DFT results

Task: estimate the a calculation of effective masses (r2SCAN on HSE06's structure, without spin-orbit coupling) result for ScGa2N3 (Cmc2_1).
Answer: mean hole mass in r2SCAN 4.24 mₑ, density-of-states mass of the electrons 0.61 mₑ, electron mass in the lightest direction 0.45 mₑ, electron mass in the heaviest direction 1.07 mₑ, electrons' distance to the next band at their edge 0.24 eV and density-of-states mass of the holes 6.51 mₑ

Q: What does a calculation of effective masses (r2SCAN on HSE06's structure, without spin-orbit coupling) give for GeSbAsO6 (P312)?
A: The mean hole mass in r2SCAN is 0.53 mₑ, the density-of-states mass of the electrons is 0.54 mₑ, the electron mass in the lightest direction is 0.51 mₑ, the electron mass in the heaviest direction is 0.53 mₑ, the electrons' distance to the next band at their edge is 1.19 eV and the density-of-states mass of the holes is 0.83 mₑ.

Q: What does a calculation of effective masses (r2SCAN on HSE06's structure, without spin-orbit coupling) give for Sr2BiTaO6 (P2_1/c)?
A: The mean hole mass in r2SCAN is 0.59 mₑ, the density-of-states mass of the electrons is 0.55 mₑ, the electron mass in the lightest direction is 0.52 mₑ, the electron mass in the heaviest direction is 0.71 mₑ, the electrons' distance to the next band at their edge is 0.25 eV and the density-of-states mass of the holes is 1.01 mₑ.

Task: estimate the a calculation of effective masses (r2SCAN on HSE06's structure, without spin-orbit coupling) result for Li3Sb (Fm-3m).
Answer: mean hole mass in r2SCAN 0.36 mₑ, density-of-states mass of the electrons 0.81 mₑ, electron mass in the lightest direction 0.36 mₑ, electron mass in the heaviest direction 0.36 mₑ, electrons' distance to the next band at their edge 2.34 eV and density-of-states mass of the holes 2.76 mₑ

Task: estimate the a calculation of effective masses (r2SCAN on HSE06's structure, without spin-orbit coupling) result for KAlTe2 (I-42d).
Answer: mean hole mass in r2SCAN 0.74 mₑ, density-of-states mass of the electrons 0.31 mₑ, electron mass in the lightest direction 0.30 mₑ, electron mass in the heaviest direction 0.38 mₑ, electrons' distance to the next band at their edge 0.54 eV and density-of-states mass of the holes 0.73 mₑ

Q: What does a calculation of effective masses (r2SCAN on HSE06's structure, without spin-orbit coupling) give for Li2ZnSiS4 (I-4)?
A: The mean hole mass in r2SCAN is 1.50 mₑ, the density-of-states mass of the electrons is 0.52 mₑ, the electron mass in the lightest direction is 0.49 mₑ, the electron mass in the heaviest direction is 0.58 mₑ, the electrons' distance to the next band at their edge is 0.47 eV and the density-of-states mass of the holes is 2.55 mₑ.

Task: estimate the a calculation of effective masses (r2SCAN on HSE06's structure, without spin-orbit coupling) result for rhombohedral Ba2BiTaO6.
Answer: mean hole mass in r2SCAN 0.44 mₑ, density-of-states mass of the electrons 1.30 mₑ, electron mass in the lightest direction 0.52 mₑ, electron mass in the heaviest direction 0.57 mₑ, electrons' distance to the next band at their edge 0.42 eV and density-of-states mass of the holes 0.68 mₑ

Q: What does a calculation of effective masses (r2SCAN on HSE06's structure, without spin-orbit coupling) give for NaCl-type GaN?
A: The mean hole mass in r2SCAN is 0.63 mₑ, the density-of-states mass of the electrons is 0.54 mₑ, the electron mass in the lightest direction is 0.25 mₑ, the electron mass in the heaviest direction is 0.25 mₑ, the electrons' distance to the next band at their edge is 5.00 eV and the density-of-states mass of the holes is 5.78 mₑ.
Measurements on GaN (P63mc) find a hole mass of 0.6 m_e (density-of-states). Measurements on GaN (wurtzite, P63mc) find an electron mass of 0.2 m_e.

Q: What does a calculation of effective masses (r2SCAN on HSE06's structure, without spin-orbit coupling) give for MgHgO2 (R-3m)?
A: The mean hole mass in r2SCAN is 2.11 mₑ, the density-of-states mass of the electrons is 1.96 mₑ, the electron mass in the lightest direction is 0.37 mₑ, the electron mass in the heaviest direction is 1.29 mₑ, the electrons' distance to the next band at their edge is 3.15 eV and the density-of-states mass of the holes is 4.60 mₑ.

Q: What does a calculation of effective masses (r2SCAN on HSE06's structure, without spin-orbit coupling) give for GaAlN2 (P-4m2)?
A: The mean hole mass in r2SCAN is 1.18 mₑ, the density-of-states mass of the electrons is 0.25 mₑ, the electron mass in the lightest direction is 0.25 mₑ, the electron mass in the heaviest direction is 0.27 mₑ, the electrons' distance to the next band at their edge is 0.59 eV and the density-of-states mass of the holes is 3.06 mₑ.

Task: estimate the a calculation of effective masses (r2SCAN on HSE06's structure, without spin-orbit coupling) result for CsYZnSe3 (Cmcm).
Answer: mean hole mass in r2SCAN 0.75 mₑ, density-of-states mass of the electrons 0.84 mₑ, electron mass in the lightest direction 0.30 mₑ, electron mass in the heaviest direction 2.38 mₑ, electrons' distance to the next band at their edge 0.44 eV and density-of-states mass of the holes 1.33 mₑ

Q: What does a calculation of effective masses (r2SCAN on HSE06's structure, without spin-orbit coupling) give for Ge2TeO6 (P-31m)?
A: The mean hole mass in r2SCAN is 0.52 mₑ, the density-of-states mass of the electrons is 3.15 mₑ, the electron mass in the lightest direction is 0.53 mₑ, the electron mass in the heaviest direction is 1.08 mₑ, the electrons' distance to the next band at their edge is 0.46 eV and the density-of-states mass of the holes is 0.80 mₑ.

Q: What does a calculation of effective masses (r2SCAN on HSE06's structure, without spin-orbit coupling) give for BaZnO2 (P3_121)?
A: The mean hole mass in r2SCAN is 4.61 mₑ, the density-of-states mass of the electrons is 0.39 mₑ, the electron mass in the lightest direction is 0.37 mₑ, the electron mass in the heaviest direction is 0.42 mₑ, the electrons' distance to the next band at their edge is 1.69 eV and the density-of-states mass of the holes is 5.61 mₑ.

Task: estimate the a calculation of effective masses (r2SCAN on HSE06's structure, without spin-orbit coupling) result for cubic double perovskite Pb2MgWO6.
Answer: mean hole mass in r2SCAN 0.53 mₑ, density-of-states mass of the electrons 2.64 mₑ, electron mass in the lightest direction 1.23 mₑ, electron mass in the heaviest direction 1.23 mₑ, electrons' distance to the next band at their edge 0.00 eV and density-of-states mass of the holes 1.21 mₑ

Q: What does a calculation of effective masses (r2SCAN on HSE06's structure, without spin-orbit coupling) give for AlSe (P63/mmc)?
A: The mean hole mass in r2SCAN is 1.08 mₑ, the density-of-states mass of the electrons is 1.60 mₑ, the electron mass in the lightest direction is 0.52 mₑ, the electron mass in the heaviest direction is 1.04 mₑ, the electrons' distance to the next band at their edge is 0.21 eV and the density-of-states mass of the holes is 4.42 mₑ.

Q: What does a calculation of effective masses (r2SCAN on HSE06's structure, without spin-orbit coupling) give for LiGe2N3 (Cmc2_1)?
A: The mean hole mass in r2SCAN is 2.28 mₑ, the density-of-states mass of the electrons is 0.32 mₑ, the electron mass in the lightest direction is 0.27 mₑ, the electron mass in the heaviest direction is 0.36 mₑ, the electrons' distance to the next band at their edge is 1.96 eV and the density-of-states mass of the holes is 4.23 mₑ.

Task: estimate the a calculation of effective masses (r2SCAN on HSE06's structure, without spin-orbit coupling) result for ZnBeSe2 (Cm).
Answer: mean hole mass in r2SCAN 0.50 mₑ, density-of-states mass of the electrons 0.20 mₑ, electron mass in the lightest direction 0.19 mₑ, electron mass in the heaviest direction 0.22 mₑ, electrons' distance to the next band at their edge 0.57 eV and density-of-states mass of the holes 0.85 mₑ

Task: estimate the a calculation of effective masses (r2SCAN on HSE06's structure, without spin-orbit coupling) result for BiGeO2(AsO4) (P1).
Answer: mean hole mass in r2SCAN 2.50 mₑ, density-of-states mass of the electrons 1.93 mₑ, electron mass in the lightest direction 0.78 mₑ, electron mass in the heaviest direction 1.55 mₑ, electrons' distance to the next band at their edge 0.92 eV and density-of-states mass of the holes 3.20 mₑ

Task: estimate the a calculation of effective masses (r2SCAN on HSE06's structure, without spin-orbit coupling) result for Al4P2S3 (Cmc2_1).
Answer: mean hole mass in r2SCAN 0.92 mₑ, density-of-states mass of the electrons 1.50 mₑ, electron mass in the lightest direction 0.37 mₑ, electron mass in the heaviest direction 32.23 mₑ, electrons' distance to the next band at their edge 0.02 eV and density-of-states mass of the holes 1.16 mₑ

Task: estimate the a calculation of effective masses (r2SCAN on HSE06's structure, without spin-orbit coupling) result for GaSiS (R-3m).
Answer: mean hole mass in r2SCAN 0.48 mₑ, density-of-states mass of the electrons 0.27 mₑ, electron mass in the lightest direction 0.21 mₑ, electron mass in the heaviest direction 0.49 mₑ, electrons' distance to the next band at their edge 1.03 eV and density-of-states mass of the holes 1.75 mₑ

Task: estimate the a calculation of effective masses (r2SCAN on HSE06's structure, without spin-orbit coupling) result for HfSnN2 (P4/nmm).
Answer: mean hole mass in r2SCAN 0.22 mₑ, density-of-states mass of the electrons 0.57 mₑ, electron mass in the lightest direction 0.14 mₑ, electron mass in the heaviest direction 0.57 mₑ, electrons' distance to the next band at their edge 1.51 eV and density-of-states mass of the holes 0.75 mₑ

Q: What does a calculation of effective masses (r2SCAN on HSE06's structure, without spin-orbit coupling) give for LuAgS2 (I4_1/amd)?
A: The mean hole mass in r2SCAN is 0.63 mₑ, the density-of-states mass of the electrons is 0.29 mₑ, the electron mass in the lightest direction is 0.29 mₑ, the electron mass in the heaviest direction is 0.31 mₑ, the electrons' distance to the next band at their edge is 0.59 eV and the density-of-states mass of the holes is 1.83 mₑ.

Q: What does a calculation of effective masses (r2SCAN on HSE06's structure, without spin-orbit coupling) give for PbGeTeO6 (P312)?
A: The mean hole mass in r2SCAN is 0.70 mₑ, the density-of-states mass of the electrons is 0.43 mₑ, the electron mass in the lightest direction is 0.41 mₑ, the electron mass in the heaviest direction is 0.53 mₑ, the electrons' distance to the next band at their edge is 2.71 eV and the density-of-states mass of the holes is 1.15 mₑ.

Q: What does a calculation of effective masses (r2SCAN on HSE06's structure, without spin-orbit coupling) give for BaSrO2 (Fd-3m)?
A: The mean hole mass in r2SCAN is 2.02 mₑ, the density-of-states mass of the electrons is 0.55 mₑ, the electron mass in the lightest direction is 0.56 mₑ, the electron mass in the heaviest direction is 0.56 mₑ, the electrons' distance to the next band at their edge is 0.22 eV and the density-of-states mass of the holes is 9.18 mₑ.

Q: What does a calculation of effective masses (r2SCAN on HSE06's structure, without spin-orbit coupling) give for TeO2 (P2_1/c)?
A: The mean hole mass in r2SCAN is 1.21 mₑ, the density-of-states mass of the electrons is 0.87 mₑ, the electron mass in the lightest direction is 0.40 mₑ, the electron mass in the heaviest direction is 1.85 mₑ, the electrons' distance to the next band at their edge is 0.70 eV and the density-of-states mass of the holes is 1.30 mₑ.

Task: estimate the a calculation of effective masses (r2SCAN on HSE06's structure, without spin-orbit coupling) result for double perovskite Ba2YNbO6.
Answer: mean hole mass in r2SCAN 2.19 mₑ, density-of-states mass of the electrons 5.34 mₑ, electron mass in the lightest direction 0.76 mₑ, electron mass in the heaviest direction 0.76 mₑ, electrons' distance to the next band at their edge 0.00 eV and density-of-states mass of the holes 7.16 mₑ

Task: estimate the a calculation of effective masses (r2SCAN on HSE06's structure, without spin-orbit coupling) result for AlSbO4 (I4_1md).
Answer: mean hole mass in r2SCAN 1.48 mₑ, density-of-states mass of the electrons 0.33 mₑ, electron mass in the lightest direction 0.30 mₑ, electron mass in the heaviest direction 0.36 mₑ, electrons' distance to the next band at their edge 2.45 eV and density-of-states mass of the holes 1.44 mₑ